[MACE-MPA-0 (machine-learned potential)] iron disilicide (FeSi2) in P6/mmm: volume = 13 Å³/atom; vs experiment: FeSi2 (P4/mmm): volume 12.47 Å³/atom (diffraction)
[r²SCAN] potassium pentachlorooxomolybdate(V) (K2MoOCl5) in I4mm, -2% uniaxial deformation along [100]: volume = 25 Å³/atom; vs experiment: unstrained K2MoOCl5 (Pnma): volume 25.21 Å³/atom (diffraction)
[r²SCAN] BaSn2Te3 (barium tin telluride) in P-3m1: volume = 36 Å³/atom
[PBEsol] Ag2BaSiO3Se in Cmm2, (100)-plane biaxial strain: -2%: volume = 17 Å³/atom
[r²SCAN] Cr2Sc2CSi2 in C2/m, pressure: 4 GPa: volume = 14 Å³/atom
[HSE06+D3] neon (Ne) in Im-3m, pressure: 2 GPa (remark: doubtful: two programs disagree under rVV10): volume = 15 Å³/atom
[MACE-MPA-0 (machine-learned potential)] MgPdLa2Sb2O2 in P-4m2: volume = 21 Å³/atom
[MACE-MPA-0 (machine-learned potential)] Pd-Mg compound Pd3Mg in I4/mmm: volume = 16 Å³/atom
[PBEsol] ScY6GaN8 (scandium yttrium gallium nitride) in P3m1: volume = 16 Å³/atom
[rVV10] IrGe (iridium germanide) in C2/m: volume = 17 Å³/atom; vs experiment: IrGe (Pnma): volume 15.37 Å³/atom (diffraction)
[r²SCAN+D3(BJ)] GeSeTe in Immm, pressure: 4.5 GPa: volume = 27 Å³/atom
[r²SCAN] MgMoF6 in P-31c, -1.6% biaxial strain in the (0001) plane: volume = 12 Å³/atom
[vdW-DF-cx] iron palladium (FePd) in Pm-3m (remark: not the ground state): volume = 14 Å³/atom
[SevenNet-0 (machine-learned potential)] PdNiGe2 (palladium nickel germanide) in P21/m, pressure: 6 GPa: volume = 14 Å³/atom
[PBEsol] Fe-Ir-Ga compound FeIr3Ga2 in P4/mmm, (110)-plane biaxial strain: -1%: volume = 13 Å³/atom
[optB88-vdW] magnesia (MgO) in Pm-3m, pressure: 8 GPa: volume = 9 Å³/atom; vs experiment: MgO (Fm-3m) at ambient pressure: volume 9.35 Å³/atom (300 K, diffraction)
[GAM] CeCo3B2 (cerium cobalt boride) in P6/mmm, (0001)-plane biaxial strain: +1%: volume = 11 Å³/atom; vs experiment: unstrained CeCo3B2 (P6/mmm): volume 11.23 Å³/atom (diffraction)
[r²SCAN+D3(BJ)-ATM] MgVO3 (magnesium vanadium oxide) in R-3, antiferromagnetic order between adjacent (10-10) planes: volume = 10 Å³/atom; vs experiment: MgVO3 (Cmmm): volume 13.88 Å³/atom (diffraction)
[r²SCAN] Sn3Hg3Se2Te4 in C2/m, C2/m order with 50% unlike pairs: volume = 29 Å³/atom
[PBEsol] InWN3 (indium tungsten nitride) in Pmc21, (001)-plane biaxial strain: +3%: volume = 13 Å³/atom
[r²SCAN+rVV10] V-Ni compound V4Ni in Fmmm, pressure: 12 GPa: volume = 12 Å³/atom
[revTPSS] Fe2InSe2 (iron indium selenide) in I4/mmm: volume = 19 Å³/atom
[BEEF-vdW] Ti-Ni-Zn compound TiNi2Zn in P4/mmm: volume = 13 Å³/atom
[r²SCAN] Rb2Au6SnGe (rubidium gold tin germanide) in R3m: volume = 26 Å³/atom